Computed values

Formula, Space group, System, Method, Remark, Result, observed
C₂TaTi, "R3̄m, rhombohedral", -, PBE, -, density of states within about 0.4 eV of the Fermi energy 0.291 states/eV per atom, -
Pb2Si4C3Ge3, Cm, -, r2SCAN, -, density of states within about 0.4 eV of the Fermi energy 0.259 states/eV per atom, -
(101̄0)-oriented 2H-gallium(III) arsenide surface, -, slab thickness = 13.9 Å, PBE, doubtful: it includes the strain energy of another functional's geometry, surface energy 0.5 J/m^2, "GaAs (F-43m): surface energy = 0.76 J/m² ((110) face, fracture surface energy)"
(100)-oriented HfS₄Zr surface, "I4̄m2, tetragonal", slab thickness = 10.1 Å, PBEsol, -, E_vac − E_VBM 6.1 eV, -
AsGa₂N, "R3m, rhombohedral", "neutral H interstitial, 28-atom supercell, elemental reference states", PBE, -, formation energy E_f -0.1 eV, -
VSb2, I4/mcm, "(101) surface, 4.2 Å film", LDA, doubtful: it includes the strain energy of another functional's geometry, surface energy 1.0 J/m^2, -
NOTi₂, "R3̄m, rhombohedral", "neutral native N interstitial, 28-atom supercell, elemental reference states", PET-OMAD-S (machine-learned potential), -, formation energy E_f 2.3 eV, -
γ-gallium(II) selenide, -, "atomically thin sheet, 3-layer", r²SCAN+D4, -, E_vac − E_VBM 5.5 eV, GaSe (P-6m2): ionisation energy = 5.4 eV (ultraviolet photoemission in ultrahigh vacuum)
(100)-oriented Si₂TiZr surface, "Pmn2₁, orthorhombic", slab thickness = 7.4 Å, PBEsol, -, surface energy 2.1 J/m^2, -
cubic cesium tin(IV) bromide, -, "neutral Sn vacancy, 36-atom simulation cell", PBEsol, "doubtful: the run may have ended in a false, metastable or unconverged electronic or spin state", net spin magnetisation per cell 4.002 Bohr magnetons; maximum spin magnetic moment on a single atom 0.589 Bohr magnetons, -
(112̄0)-oriented Li₃Na₃Sb₂ surface, "P3m1, trigonal", slab thickness = 5.1 Å, HSE06@PBE, "doubtful: the k-mesh, or the interpolation on it, may be too coarse", computed minimum direct band gap 0.950 eV, -
(110)-oriented indium(III) nitride surface, "F4̄3m, cubic", slab thickness = 8.9 Å, PBE, -, computed band-gap energy 0.4 eV, "bulk InN (zincblende, F-43m): band gap = 0.61 eV (direct)"
(112̄0)-oriented C₂HfTa surface, "R3̄m, rhombohedral", slab thickness = 6.4 Å, PBEsol, -, surface energy 3.8 J/m^2, -
LiNbO3-type FeInO₃, -, "Cd substitutional on Fe, 12.5% Cd doping", AM05, not the ground state, density of states within about 0.4 eV of the Fermi energy 0.455 states/eV per atom; spin polarisation in the vicinity of the Fermi level -32.52 %; net spin magnetisation per cell 33.5 Bohr magnetons; maximum spin magnetic moment on a single atom 3.934 Bohr magnetons, -
Ag₂Li, -, "slab cut parallel to the (001) plane, t_film ≈ 14 Å, surface ∥ parent {0001}_hex, Au replacing the outermost Ag", PBEsol, -, density of states within about 0.2 eV of the Fermi energy 0.285 states/eV per atom, -
(112̄0)-oriented delta-tungsten mononitride surface, -, slab thickness = 10.0 Å, vdW-DF-C09, doubtful: it includes the strain energy of another functional's geometry, surface energy 2.5 J/m^2, -
GaInP₂, "Pmn2₁, orthorhombic", -, PET-OMAD-S (machine-learned potential), -, highest zone-center phonon frequency of the computed cell 356.9 cm⁻¹, -
rock-salt AgCl, Fm-3m, "(001) surface, 5.6 Å film", r2SCAN, doubtful: it includes the strain energy of another functional's geometry, surface energy 0.2 J/m^2, -
2H-MoTe2, P63/mmc, "sheet, 1 layer", LDA, -, electron effective mass 0.56 m_0, -
HgTe, F-43m, "(110) surface, 13.8 Å film", r²SCAN+D4, -, E_vac − E_VBM 5.0 eV, HgTe (F-43m): ionisation energy = 5.5 eV (photoelectric threshold)
GeSi₅, "C2/m, monoclinic", -, LDA, -, a-axis lattice constant 14.29 Å; length of lattice vector b 3.832 Å; cell parameter along the c axis 9.168 Å, -
Al₃InO₆, "R3, rhombohedral", "neutral Al on the In site, 40-atom supercell, elemental reference states", PBE, -, formation energy E_f -3.4 eV, -
Al₂As₃In₄Sb₃, "P3m1, trigonal", -, HSEsol, -, computed HOMO-LUMO gap 0.145 eV, -
C₅HfNb₂Ta₂, "Cm, monoclinic", "neutral C vacancy (site 5 of 5), 30-atom supercell, elemental reference states", PBEsol, -, formation energy E_f 0.7 eV, -